Simulation summary

Crystal & Symmetry & System & Functional & Remark & Result & experiment \\
\hline
ordered Zn₃P₁.₅As₀.₅ & R3̄m, #166 & - & DFT (PBEsol) & - & volume 18.3 Å³/atom & - \\
bcc titanium & - & at p = 10 GPa & DFT (PBE) & - & volume 15.9 Å³/atom & Ti (Im-3m) at ambient pressure: volume = 17.68 Å³/atom (298 K, diffraction) \\
Ga3AsSb2 & I-4m2 & -1.5% biaxial strain in the (001) plane & PET-OMat-S+D3(BJ) (machine-learned potential) & - & energy relative to the unstrained cell 3.423 meV/atom; mean in-plane stress, positive in tension -1.356 GPa & - \\
Au₃RbSe₂ & P3̄m1, #164 & - & revPBE & - & computed band gap 1.82 eV & - \\
AgNiAsBr & R3m & - & r2SCAN meta-GGA & - & density of states within about 0.2 eV of the Fermi level 0.673 states/eV per atom; mean Fermi velocity 3.177 10⁵ m/s & - \\
ordered Si₀.₅Sn₀.₅ & P6₃mc, #186 & - & DFT (PBEsol) & - & energy relative to the P-3m1 structure -75.84 meV/atom & - \\
SnFe₂PbO₆ & R3, #146 & - & DFT (PBEsol) & - & lattice constant a 5.386 Å; lattice constant c 14.10 Å; density 7.504 g/cm³; mean distance to the nearest neighbour 2.006 Å; shortest distance from Pb to its first shell of neighbours 2.421 Å; longest distance from Pb to its first shell of neighbours 2.586 Å & - \\
ordered TiPdGe₀.₅Si₀.₅ & Pmn2₁, #31 & - & SevenNet-0 (machine-learned potential) & without LO-TO splitting & highest zone-center phonon 330 cm-1 & - \\
Al₅Ni₃CoRu & Amm2, #38 & uniaxially strained by -3% along [010] & DFT (PBE) & - & density of states within about 0.2 eV of the Fermi level 0.456 states/eV per atom; spin polarisation near the Fermi level -0.22 %; largest spin moment on one atom 0.675 μB; energy relative to the unstrained cell 8.424 meV/atom; uniaxial stress, positive in tension -6.896 GPa & - \\
ordered Hf₀.₂₅Zr₀.₇₅S₂ & P4̄m2, #115 & - & HSE06@PBE & - & computed smallest direct gap 1.860 eV & - \\
ordered Si₀.₅Ge₂.₅N₄ & Pm, #6 & +1.5% [010]/[001] shear strain & GLLB-SC & - & electron effective mass 0.29 m_e & - \\
PbGeSi₄N₈ & F4̄3m, #216 & - & DFT (PBEsol) & - & density 6.242 g/cm³; mean distance to the nearest neighbour 1.904 Å; lattice constant a 8.126 Å; mean distance from the Pb site to its 4 nearest neighbours 2.042 Å & - \\
AlIn₂N₃ & P3m1, #156 & - & DFT-LDA & - & computed band gap 0.45 eV & - \\
Al₂BiLaO₆ & P4₂/mcm, #132 & under biaxial strain of -1% in the (001) plane & DFT (PBEsol) & - & computed smallest direct gap 2.932 eV & - \\
LuLaCO & R3m, #160 & - & SevenNet-0 (machine-learned potential) & without LO-TO splitting & highest zone-center phonon 492 cm-1 & - \\
Si₂CGe & P3m1, #156 & under biaxial strain of +1% in the (101̄0) plane & DFT-LDA & - & density of states within about 0.2 eV of the Fermi level 0.247 states/eV per atom; energy relative to the unstrained cell 2.166 meV/atom; mean in-plane stress, positive in tension 2.352 GPa & - \\